1. FeOsBaO6 (P312, No. 149), neutral point defect Fe(i), calculated in a cell of 27 atoms: HSE electronic DOS in a window of about ±0.4 eV centered on the Fermi energy 0.156 states/eV per atom, near-EF spin polarization -96.77 %, net spin magnetisation per cell 16 μ_B, largest single-site spin moment (m_max) 4.053 μ_B
2. VZrO4 (C2/m, No. 12), neutral point defect v(Zr), supercell size: 36 atoms, reference: pure elements: GGA-PBEsol (remark: doubtful: two programs disagree under PBEsol) E_form 6.77 eV
3. Co2B2O5 (P-1), Cr substituting for Co (site 2 of 2), 1 in 8: HSE (remark: doubtful: two programs disagree under PBEsol) largest single-site spin moment (m_max) 2.695 μ_B
4. V3SrO8 (C2/m, No. 12), (110) facet, film thickness 4.7 Å: GGA-PBEsol net magnetic moment μ 0.08 μB/atom
5. Cs4Au2AsBi (Amm2, No. 38), point defect Ge(Bi), sublattice concentration 1/4: SOGGA (remark: doubtful: it includes the strain energy of another functional's geometry) substitution energy 0.99 eV
6. Ag3MnS4 (I-42m, No. 121), (100) facet, film thickness 8.4 Å: LDA (remark: doubtful: it includes the strain energy of another functional's geometry) surface energy per unit area 0.57 J/m2
7. Mn2PbI6 (C2/m, No. 12), neutral point defect V(I) (next to 1 Mn and 2 Pb), calculated in a cell of 36 atoms: r²SCAN+D3(BJ) average outward displacement of the defect's nearest neighbors -0.139 Å, maximum host-atom displacement 0.451 Å
8. NbRb2O3F (I4mm, No. 107), (100) facet, film thickness 10.0 Å: GGA-PBEsol CBM depth below vacuum 3.24 eV
9. ordered CuInSe1.5S0.5 (C2, No. 5): PET-OMat-S (machine-learned potential) volume per atom 24.4 Å³ per atom
10. ordered In0.5Al0.5P (Pmm2, No. 25), neutral point defect V(P) (site 5 of 6), supercell size: 24 atoms, reference: pure elements: AM05 (remark: doubtful: it includes the strain energy of another functional's geometry) E_form 3.05 eV
11. Y8Si3Te3Se (R-3m, No. 166): rev-vdW-DF2 electronic DOS in a window of about ±0.4 eV centered on the Fermi energy 0.399 states/eV per atom
12. PdRuV6 (Pm-3, No. 200), neutral point defect Pd(Ru), supercell size: 32 atoms, reference: pure elements: r²SCAN E_form 0.58 eV
13. Ba2Mg2BiSbH2 (P21/m): WC volume per atom 25.1 Å³ per atom
14. samarium oxysulfide (P-3m1, No. 164): GGA-PBEsol length of lattice vector a 3.844 Å, lattice constant c 6.610 Å, mass density 7.160 g/cm3, nearest-neighbor distance averaged over all atoms 2.417 Å, minimum nearest-neighbour distance 2.299 Å [experiment: a = 3.893, c = 6.717 Å (diffraction), density 6.9 g/cm³ (hexagonal)]
15. Zr5AgSn3 (P63/mcm), Ga substituting for Sn, 16.7% Ga: r²SCAN electronic DOS in a window of about ±0.4 eV centered on the Fermi energy 0.670 states/eV per atom
16. Hf5PtZn4 (P4/mmm), In substituting for Zn (next to 8 Hf, 1 Pt and 5 Zn), 1 in 16: HISS electronic DOS in a window of about ±0.4 eV centered on the Fermi energy 0.407 states/eV per atom